Calculated properties

## L12 scandium trialuminide (Pm-3m)
r²SCAN+rVV10 results
bulk modulus: 95 GPa
expt.: bulk modulus = 99 GPa (L1_2, 298 K)

## cubic perovskite thallium manganese chloride (Pm-3m)
vdW-DF3-opt2 results
bulk modulus: 40 GPa

## Mo3Fe2O8 (P63mc)
vdW-DF2 results
Fe spin magnetic moment ms: 3.32 μ_B
Mo spin magnetic moment ms: 0.05 μ_B
expt.: ordered moment = 4.61 μB (hexagonal polar, for Fe, 1.7 K, neutron powder diffraction)

## Li2Mo2O11Se2 (Pmn21)
r²SCAN+rVV10 results
energy of cohesion: 4.81 eV per atom

## α-titanium(III) oxide
BLYP results
cell volume per atom: 10.8 Å³/atom
expt.: volume = 10.53 Å³/atom (diffraction)

## CrF2 (P21/c)
BLYP results
Cr spin magnetic moment ms: 3.02 μ_B
expt.: ordered moment = 3.96 μB (distorted rutile, for Cr)

## EuLi2GeS4 (I-42m)
PBEsol results
unit-cell edge length c: 7.460 Å
expt.: a = 6.545, c = 7.696 Å

## Na2In2SiS6 (Cc), on the r2SCAN structure
HSE06 with spin-orbit coupling results
theoretical band-gap energy: 3.46 eV
expt.: band gap = 3.27 eV (monoclinic)

## rock-salt calcium selenide, structure from r2SCAN with the rVV10 vdW correction
G₀W₀@r²SCAN, plus r²SCAN's shift by spin-orbit coupling results
theoretical band-gap energy: 3.87 eV
expt.: band gap = 3.85 eV (NaCl structure, 2 K, indirect, X-Gamma)

## alpha′-gallium(III) sulfide (Cc)
r²SCAN+D4 results
lattice parameter a: 11.141 Å
lattice parameter b: 6.404 Å
unit-cell edge length c: 7.026 Å
unit cell parameter beta: 121.06 degrees
expt.: a = 11.117 Å (monoclinic ordered metal-deficient zinc blende, Cc setting, powder XRD, on the paper's own axes)

## B1 lithium chloride
optB88-vdW results
bulk modulus: 35 GPa
expt.: bulk modulus = 29.8 GPa

## AuSrSi3 (I4mm)
r2SCAN results
lattice parameter a: 4.420 Å
unit-cell edge length c: 9.936 Å
expt.: a = 4.409, c = 9.947 Å

## chalcopyrite copper aluminum diselenide (I-42d)
SCAN results
lattice parameter a: 5.579 Å
unit-cell edge length c: 11.032 Å
expt.: a = 5.617, c = 10.92 Å (chalcopyrite, 298 K)

## tetragonal CsAuI3 perovskite (I4/mmm)
r2SCAN results
cell volume per atom: 42.8 Å³/atom
expt.: volume = 41.49 Å³/atom (297 K, diffraction)

## C49 zirconium disilicide
rev-vdW-DF2 results
bulk modulus: 128 GPa

## Mn2CaO4 (Pbcm)
revPBE results
ΔEf: -1.99 eV per atom